Calculations on MoP (P-6m2) with LDA yield a computed band gap of 0.00 eV. In experiments on it, the band gap is 0 eV (a metal, no gap).

Calculations on NbAl5 (No. 182) with PBEsol+DMFT yield a computed band gap of 0.00 eV.

With optB88-vdW, we obtain for rock-salt YN a computed band gap of 0.26 eV. Measurements on it find a band gap of 1.5 eV.

With MS-PBEl, we obtain for Ti3Mo (Cmmm) a computed band gap of 0.00 eV.

Calculations on Sn4PbSeTe4 (No. 8) with optB88-vdW yield a computed band gap of 0.24 eV.

With DD-PBE0, we obtain for Li2InAlSe4 (No. 82) a computed band gap of 3.53 eV.

Calculations on BaAu2SiTe3Se (No. 1) with PBEsol+D3 yield a computed band gap of 0.56 eV.

With AM05, we obtain for Ba2SrP2O6 (No. 12) a computed band gap of 0.00 eV.

Calculations on W3RuN4 (No. 156) with MGGAC yield a computed band gap of 0.00 eV.

With r2SCAN+rVV10, we obtain for PbTe (No. 194) a computed band gap of 1.28 eV. Experiment gives PbTe (Fm-3m) a band gap of 0.31 eV (direct).

Calculations on Zr6CSb (No. 148) (on the lattice of Ti6CSb) with HSE06 yield a computed band gap of 0.00 eV.

Calculations on Ca2RhCuGa (Imm2) (at 2 GPa) with HSE06 yield a computed band gap of 0.00 eV.

Calculations on cubic GeTe (Fm-3m) with OFR2 (remark: doubtful: the gap is so narrow that the bands may be crossed or inverted) yield a computed band gap of 0.10 eV. As measured, GeTe (R3m) has an optical gap of 0.5 eV.

Calculations on TiMo3S6Te2 (No. 156) with HSE06+D3(BJ) yield a computed band gap of 0.00 eV.

With HSE06, we obtain for Na3LiCl3Br (No. 123) a computed band gap of 6.36 eV.

With r2SCAN, we obtain for SrNi2Si2 (No. 139) a computed band gap of 0.00 eV.